PBE gives Zn<sub>4</sub>MgTe<sub>5</sub> [No. 160] (remark: without LO-TO splitting) an ω<sub>max</sub>(Γ) of 274 cm^-1. PET-OMat-S (machine-learned potential) predicts that Ga<sub>4</sub>PAs<sub>2</sub>Sb [No. 8] (remark: without LO-TO splitting) has an ω<sub>max</sub>(Γ) of 330 cm^-1. PET-OMat-S (machine-learned potential) gives CrMo<sub>3</sub>N<sub>4</sub> [No. 164] (remark: without LO-TO splitting) an ω<sub>max</sub>(Γ) of 590 cm^-1. SevenNet-l3i5 (machine-learned potential) gives Sn<sub>6</sub>CuAu<sub>5</sub> [No. 164] (remark: without LO-TO splitting) an ω<sub>max</sub>(Γ) of 166 cm^-1. PBE gives ZnCo<sub>3</sub>Si<sub>5</sub> [No. 156] (remark: without LO-TO splitting) an ω<sub>max</sub>(Γ) of 352 cm^-1. PBE predicts that Al<sub>5</sub>Cu<sub>2</sub>Ni<sub>3</sub> [No. 123] (remark: without LO-TO splitting) has an ω<sub>max</sub>(Γ) of 346 cm^-1. PBE+D3(BJ) predicts that InGaSeTe [P3m1] (remark: without LO-TO splitting) has an ω<sub>max</sub>(Γ) of 250 cm^-1. PET-MAD-S 1.6 (machine-learned potential) gives MoWB<sub>4</sub> [No. 160] (remark: without LO-TO splitting) an ω<sub>max</sub>(Γ) of 877 cm^-1. PBEsol predicts that Cd<sub>5</sub>S<sub>2</sub>Se<sub>2</sub>Te [No. 44] (remark: without LO-TO splitting) has an ω<sub>max</sub>(Γ) of 272 cm^-1. As measured, MgSiO3 (R-3) has a highest zone-centre phonon of 802 cm⁻¹ (powder, 293 K, Raman spectroscopy). rigid-ion Morse (force field) gives MgSiO<sub>3</sub> [No. 12] (remark: without LO-TO splitting) an ω<sub>max</sub>(Γ) of 924 cm^-1. SevenNet-0 (machine-learned potential) predicts that CdHgZn3S5 [R3m] (remark: without LO-TO splitting) has an ω<sub>max</sub>(Γ) of 303 cm^-1. MEAM (force field) gives MnFe2Ni3 [P2/m] (remark: without LO-TO splitting) an ω<sub>max</sub>(Γ) of 274 cm^-1.